Q: What does r2SCAN+rVV10 give for cesium nitrite (P3121)?
A: The bulk modulus K is 22 GPa.

Q: What does r2SCAN give for Sc2Ir3Cu6Zn6 (I4/mmm)?
A: The bulk modulus K is 152 GPa.

Q: What does r2SCAN give for L21 Co2TaGa?
A: The bulk modulus K is 219 GPa.

Task: estimate the r2SCAN result for Y2Ni2In (Immm).
Answer: bulk modulus K 91 GPa

Task: estimate the r2SCAN result for ZrAuAl (P-6m2).
Answer: bulk modulus K 135 GPa

Task: estimate the r2SCAN result for MgBe2P2 (P-3m1).
Answer: bulk modulus K 94 GPa

Q: What does r2SCAN+rVV10 give for NpTe2 (P4/nmm)?
A: The bulk modulus K is 60 GPa.

Task: estimate the PBE result for DyNi4B4 (P42/n).
Answer: bulk modulus K 192 GPa

Task: estimate the r2SCAN result for Co2BeSi (Fm-3m).
Answer: bulk modulus K 242 GPa

Q: What does r2SCAN give for SrTcRhSi2 (P4/nmm) (no spin)?
A: The bulk modulus K is 85 GPa.

Q: What does r2SCAN+rVV10 give for CuIn5Se4S4 (F-43m)?
A: The bulk modulus K is 74 GPa.

Task: estimate the r2SCAN result for diiron arsenide (P4/nmm).
Answer: bulk modulus K 106 GPa
In experiments on Fe2As (P4/nmm), the bulk modulus is 168.6 GPa (high-pressure synchrotron X-ray diffraction).

Q: What does r2SCAN+U give for BeMnAl2O6 (P-1)?
A: The bulk modulus K is 228 GPa.

Task: estimate the r2SCAN result for CsScF4 (P4/mmm).
Answer: bulk modulus K 47 GPa

Q: What does PBE give for NbMnC2 (P-6m2)?
A: The bulk modulus K is 304 GPa.

Q: What does r2SCAN give for IrInSn (P4/nmm) (no spin)?
A: The bulk modulus K is 125 GPa.